First-principles data

compound; space group; case; theory; remark; computed band gap [eV]; lab value
ZnMg₅GeO₈; Immm, orthorhombic; -; HSE06; -; 5.35; -
Ra2Sn; Fm-3m; (311) surface, 10.2 Å film; HSE06; -; 0.00; -
MoSnSe₃Te; Pm, monoclinic; 2D form, 1L; r²SCAN+rVV10; -; 0.00; -
SnCu₂Cl₆; R3, rhombohedral; -; TASK; -; 1.34; -
HgAg₂SiSe₂Te₂; C2, monoclinic; -; HSE12s; -; 1.34; -
Al₄Co₃(101̄1) surface; R3̄m, rhombohedral; thickness t = 3.4 Å; HSE06; -; 0.00; -
Au₄PdSc(010) surface; C2/m, monoclinic; thickness t = 4.3 Å; HSE06; -; 0.00; -
Cd₄SeSTe₂; Pm, monoclinic; -; PBEsol0; -; 1.45; -
OsThSi₃(100) surface; I4mm, tetragonal; thickness t = 10.5 Å; HSE06; -; 0.00; -
Hg₂Rb₄O(010) surface; C2/m, monoclinic; thickness t = 10.7 Å; HSE06; -; 0.00; -
Fe3Ge2; R-3m; (10-11) surface, 8.3 Å film; PBEsol; -; 0.00; -
Nb₂TaSr₄LiO₁₂; I4/mmm, tetragonal; -; PBEsol; -; 2.43; -
Sc₄GeTe₄(110) surface; C2/m, monoclinic; thickness t = 15.1 Å; r2SCAN; -; 0.27; -
Ga₂PtRhCa(100) surface; P4/nmm, tetragonal; thickness t = 4.2 Å; HSE06; -; 0.00; -
AlW₂Ta; Immm, orthorhombic; -; HSE06; doubtful: it relaxed to a cell whose proportions differ from the given one's by over 8%; 0.00; -
PdSrF₆; R3̄m, rhombohedral; -; optB88-vdW; -; 2.27; -
Ca2Pt2In; C2/c; (010) surface, 5.6 Å film; PBEsol; -; 0.00; -
ScLaP₂(112̄0) surface; R3̄m, rhombohedral; thickness t = 11.9 Å; HSE03; -; 0.00; -
Ti3Ge; Cmcm; -; WC; -; 0.00; -
Tl2Te3; C2/c; -; HSE06; -; 1.09; band gap = 0.68 eV
GaCu₃Ca₂(101̄0) surface; P6₃/mmc, hexagonal; thickness t = 4.6 Å; HSE06; -; 0.00; -
ZrTl₄Te₄; P1̄, triclinic; -; PBEsol; -; 0.18; -
SnNbTaO₆; C2, monoclinic; -; r²SCAN+D3(BJ); -; 2.08; -
Ga₃Al₃N₂P₃As; Cm, monoclinic; -; LDA; doubtful: the gap is so narrow that the bands may be crossed or inverted; 0.12; -
barium hafnium sulfide(101̄0) surface; R3̄c, rhombohedral; thickness t = 6.1 Å; HSE06; -; 2.78; -
cadmium chloride; R3̄m, rhombohedral; 2D form, 1L; HSE06@PBE; -; 5.31; bulk CdCl2 (R-3m): band gap = 6.4 eV (single crystal, near-normal-incidence reflectance)
CrLiRb₂Br₆; P3̄m1, trigonal; -; r2SCAN; -; 2.15; -
Sn₂Zn₂SiGeO₁₀; C2, monoclinic; -; r2SCAN; -; 2.90; -
AlSr₆Sb₂; P6̄2m, hexagonal; -; optPBE-vdW; -; 0.00; -
InPtMg(100) surface; I4mm, tetragonal; thickness t = 8.7 Å; HSE06; -; 0.00; -
GaHg₂Cu₅; Fmmm, orthorhombic; -; r2SCAN; -; 0.00; -
PtPd₃CoFe₅; Pmm2, orthorhombic; -; PBEsol; -; 0.00; -